Computed values

rock-salt LaSb (space group Fm-3m) | r2SCAN+SOC | mean density of states in a window of roughly ±0.4 eV centred on E_F: 0.123 states/eV per atom
NiCaO3(100) surface (space group I4/mcm, #140), 7.6 Å film | DFT-r2SCAN | average nearest-neighbour interatomic distance: 1.928 Å | extent of the slab's atomic coordinates along the surface normal: 6.997 Å | shortest interatomic distance d_min: 1.737 Å
Ga2Mg5Ca(100) surface (space group Immm, #71), 10.1 Å film | r2SCAN+SOC (remark: doubtful: it includes the strain energy of another functional's geometry) | surface energy σ: 0.82 J m⁻²
Ni2UP2(100) surface (space group I4/mmm, #139), 3.7 Å film | DFT (LDA) | mean density of states in a window of roughly ±0.2 eV centred on E_F: 1.849 states/eV per atom | spin polarization around the Fermi energy: 50.29 % | maximum atom-resolved spin moment: 1.850 μ_B
AgSrGe3(100) surface (space group I4mm, #107), 6.8 Å film | PBEsol+D3(BJ) (remark: doubtful) | mean density of states in a window of roughly ±0.2 eV centred on E_F: 0.418 states/eV per atom
NiRu2(001) surface (space group Cmcm, #63), 10.5 Å film | DFT-HSE06 | mean density of states in a window of roughly ±0.2 eV centred on E_F: 0.768 states/eV per atom
YPdGe2 (space group Cmcm) | DFT-HSE06 (remark: doubtful: it includes the strain energy of another functional's geometry) | formation energy from the elements: -0.85 eV per atom
Al3B2As5(100) surface (space group Imm2, #44), 5.6 Å film | DFT-HSE06 | average nearest-neighbour interatomic distance: 2.191 Å | extent of the slab's atomic coordinates along the surface normal: 4.297 Å | shortest interatomic distance d_min: 2.032 Å
WTi4C4N (space group R-3m, #166), neutral W vacancy defect (VW), 40-atom cell, from the pure elements | DFT-r2SCAN | formation energy E_f: 3.72 eV
SnCs2Br4I2(100) surface (space group I4/mmm, #139), 15.9 Å film | HISS | calculated minimum vertical band gap: 2.478 eV [measured: SnCs2Br4I2 (alloy, Fm-3m): optical gap 1.63 eV (film, UV-vis-NIR absorption edge)]
ScCaSe2, thin (100)-oriented layer, about 8 Å thick ({110} on the underlying cubic axes) | DFT (LDA) | mean density of states in a window of roughly ±0.2 eV centred on E_F: 0.448 states/eV per atom
MgAl2O4 (magnesium aluminate) (space group I41/amd, #141), As substitutional on Mg (AsMg), 1 in 4 | DFT-HSE06 | calculated largest eigenvalue gap in the neighborhood of the Fermi level: 1.887 eV | calculated HOMO-LUMO gap: 1.887 eV | total spin moment per cell: 1 μ_B | maximum atom-resolved spin moment: 0.423 μ_B